DFT (LDA) gives the (110) surface of InGaN2 (I-42d) (6.8 Å film) an ionization potential (IP) of 5.74 eV.
DFT-PBEsol predicts that a (0001)-oriented Ga2Se3 surface (P6_122) (film thickness 9.6 Å) has a conduction band minimum below the vacuum level of 4.62 eV.
DFT-r2SCAN predicts that N substituting for O (site 5 of 6) in ZrTiSi2O8 (Pm) (6.25% N) has a theoretical max. energy gap near E_F of 2.133 eV and a theoretical E_gap (HOMO-LUMO) of 1.698 eV.
HSE06@PBE gives the (110) surface of Rb2ClI (P4/mmm) (8.8 Å film) a theoretical band-gap energy of 4.45 eV.
DFT-PBEsol gives a neutral nitrogen antisite on the carbon site in CHfN3Zr3 (Pmmm) (32-atom supercell) a mean density of states in a window of roughly ±0.4 eV centred on E_F of 0.303 states/eV per atom.
rev-vdW-DF2 gives W2Se3Te (P-1) a lattice constant a of 3.361 angstrom, a lattice constant b of 5.806 angstrom and a lattice constant c of 13.80 angstrom.
DFT (LDA) gives the (10-10) surface of Li2ZrF6 (P-31m) (12.9 Å film) an ionization potential (IP) of 8.89 eV.
DFT-PBEsol predicts that ordered Mg0.4Cd0.4Hg0.2Te0.4Se0.6 (P1) has a ΔE_f of -0.63 eV per atom.
DFT (LDA) gives a (010)-oriented ordered TaAs0.5P0.5 surface (Imm2) (film thickness 10.2 Å) a mean density of states in a window of roughly ±0.2 eV centred on E_F of 0.498 states/eV per atom.
DFT-HSE06 predicts that Ag5Cl2PS4 (Amm2) has a theoretical max. energy gap near E_F of 2.660 eV and a theoretical E_gap (HOMO-LUMO) of 2.660 eV. In the lab, Ag5Cl2PS4 (Amm2) shows an optical gap of 2.71 eV (at room temperature, by diffuse reflectance).
PET-OMat-S (machine-learned potential) predicts that BFe2 (I4/mcm) has an atomic volume of 9.0 Å^3/atom. In experiments on BFe2 (I4/mcm), the volume is 9.24 Å³/atom (diffraction).
DFT-PBEsol gives Ta2O5 (Cmmm) a theoretical band-gap energy of 2.20 eV. Measurements on Ta2O5 (phase not stated) find a band gap of 4.0 eV (n-type).
rigid-ion Morse (force field) predicts that ordered Sn0.5Si0.5O2 (P2_1) (remark: doubtful: it relaxed to a cell whose proportions differ from the given one's by over 8%) has a θ_D from elastic constants of 363.9 K.
DFT (LDA) gives a nanosheet of AgBiCl2O (Cmcm) (N = 2 layers) a cleaving energy of 1.07 J m-2.
PET-MAD-S 1.6 (machine-learned potential) predicts that C3HfNbTi (P3m1) has a bulk modulus B of 255 GPa.
DFT (LDA) gives a nanosheet of O2PbSn (P4mm) (N = 2 layers) (remark: doubtful) a conduction band minimum below the vacuum level of 4.46 eV.